DFT results

formula & symmetry & case & functional & remark & result & observed \\
\hline
SC16 gallium monoarsenide(110) & Pa$\bar{3}$, cubic & 9.7 Å slab & LDA & - & surface formation energy 0.83 J/m^2 & GaAs (F-43m): surface energy = 0.87 J/m² ((110) face, fracture energy, fracture experiments) \\
AlBN2 & R3m & (11-20) surface, 4.3 Å film & PBE & - & mean distance to the closest neighbouring atom 1.578 angstrom; geometric slab thickness excluding atomic radii 3.090 angstrom; smallest interatomic separation 1.444 angstrom & - \\
orthorhombic MoSi$_8$W$_3$ & Cmmm, orthorhombic & - & PET-MAD-S 1.6 (machine-learned potential) & - & B$_0$ 200 GPa & - \\
trigonal As$_2$O$_6$Pb & P$\bar{3}$1m, trigonal & - & LAK & - & volume per atom 13.0 Å³/atom & - \\
rhombohedral CdGe$_2$O$_6$Zn & R3, rhombohedral & Cd$_{\mathrm{Zn}}$ (q = 0) center, supercell of 40 atoms & HSE06@PBE & - & theoretical maximum bandgap in the neighbourhood of the Fermi energy 3.313 eV; theoretical energy gap between occupied and unoccupied states 3.313 eV & - \\
orthorhombic HInO$_2$ & Pmn2$_1$, orthorhombic & - & PBEsol & - & theoretical minimum direct band gap 1.972 eV & optical gap = 3.7 eV (at an unstated temperature, by diffuse reflectance, on a powder) \\
InAlPSb & R3m & (11-20) surface, 4.2 Å film & PBEsol & - & ionisation energy 5.38 eV & - \\
HfZr2SiO8 & I-4 & neutral Si-on-Zr antisite (8-fold site), 24-atom cell, from the pure elements & PBEsol & doubtful & energy of formation 6.25 eV & - \\
monoclinic GePt$_4$Si$_3$ & Pm, monoclinic & - & r2SCAN & doubtful: it includes the strain energy of another functional's geometry & formation enthalpy -0.63 eV per atom & - \\
GeSiTi$_2$ & - & thin film exposing the (010) face, ~7 Å thick, indexed on the ordered crystal's axes & rev-vdW-DF2 & - & E$_{vac}$ − E$_F$ 4.32 eV & - \\
Al4Sb3As & P-43m & neutral As interstitial, 32-atom cell & PBEsol & doubtful: the moment doesn't fit the electron count, so bands are partly filled on this k-mesh & total spin magnetic moment of the cell 0.856 μB; maximum local spin moment 0.105 μB & - \\
orthorhombic CoF$_4$Mn & Cmm2, orthorhombic & Mn$_{\mathrm{Co}}$ (q = 0) center, supercell of 24 atoms & AM05 & - & total spin magnetic moment of the cell 1.999 μB; maximum local spin moment 4.541 μB & - \\
α-plumbic oxide & Pbcn, orthorhombic & Vac$_{\mathrm{Pb}}$ (q = 0) center, supercell of 24 atoms & LDA & - & total spin magnetic moment of the cell 4.031 μB; maximum local spin moment 0.656 μB & - \\
tetragonal InN$_2$Y(100) & P4/nmm, tetragonal & 6.9 Å slab & HSE06@PBE & - & theoretical minimum direct band gap 1.109 eV & - \\
Hf3As2S3 & P-62m & - & PBEsol & - & N(E) within ~0.4 eV of E$_F$ 0.189 states/eV per atom & - \\
orthorhombic FeS (iron monosulfide) & Pnma, orthorhombic & (001) facet, 11.1 Å slab & WC & doubtful & N(E) within ~0.2 eV of E$_F$ 0.798 states/eV per atom & - \\
Ta3Mo5 & Im-3m & - & AM05 & doubtful: it includes the strain energy of another functional's geometry & formation enthalpy -0.15 eV per atom & - \\
tetragonal GeO$_4$Sn(001) & I4$_1$/a, tetragonal & 5.4 Å slab & PBE & - & ionisation energy 7.65 eV & - \\
orthorhombic CdMgO$_6$Zn$_4$ & Pmm2, orthorhombic & - & HSE06@PBE & - & theoretical maximum bandgap in the neighbourhood of the Fermi energy 2.334 eV; theoretical energy gap between occupied and unoccupied states 2.334 eV & - \\
orthorhombic AlCu$_{12}$NiTi$_2$ & Fmm2, orthorhombic & - & PBEsol & - & formation enthalpy -0.06 eV per atom & - \\
Mo2S3Se & - & sheet & PBEsol & doubtful & ionisation energy 6.00 eV & - \\
orthorhombic B$_2$CoFe(100) & Pmn2$_1$, orthorhombic & 9.0 Å slab & PBE & - & N(E) within ~0.2 eV of E$_F$ 0.584 states/eV per atom; spin polarisation in the vicinity of the Fermi level -52.87 %; maximum local spin moment 2.175 μB & - \\
orthorhombic CoNiSi$_2$(010) & Pmc2$_1$, orthorhombic & 17.2 Å slab & r2SCAN & doubtful: it includes the strain energy of another functional's geometry & surface formation energy 3.25 J/m^2 & - \\
rhombohedral BiSSbTe$_2$ & R3m, rhombohedral & 2D sheet, layer number N = 1 & PBE+D3(BJ) & - & energy of cleavage 0.61 J/m^2 & - \\
cubic Al$_3$Co & Pm$\bar{3}$m, cubic & - & PBEsol & - & formation enthalpy -0.21 eV per atom & Al3Co (phase not stated): formation enthalpy = -36.4 kcal/mol, or -0.395 eV/atom (298 K) \\
cubic As$_3$Li$_4$PZn$_4$ & P$\bar{4}$3m, cubic & - & LAK & doubtful: it includes the strain energy of another functional's geometry & formation enthalpy -0.59 eV per atom & - \\
AuCdSn2 & P-3m1 & In substituting for Cd, 1 in 9 & PBEsol & - & N(E) within ~0.4 eV of E$_F$ 0.359 states/eV per atom & - \\
1T-SSeSn & - & 2D sheet, layer number N = 1 & HSE06@PBE & doubtful & ionisation energy 6.77 eV & - \\
cubic MnPtSb(110) & F$\bar{4}$3m, cubic & 11.0 Å slab & PBE & - & surface formation energy 1.01 J/m^2 & - \\
B1 hafnium(III) nitride(001) & - & 11.4 Å slab & PBE & - & surface formation energy 1.44 J/m^2 & - \\
zinc blende magnesium telluride(110) & - & 11.5 Å slab & PBE & - & electron affinity χ 3.32 eV & - \\
orthorhombic BiPO$_4$ (bismuth orthophosphate) & Cmcm, orthorhombic & - & PBEsol & - & volume per atom 13.3 Å³/atom & BiPO4 (P21/m): volume = 13.44 Å³/atom (diffraction) \\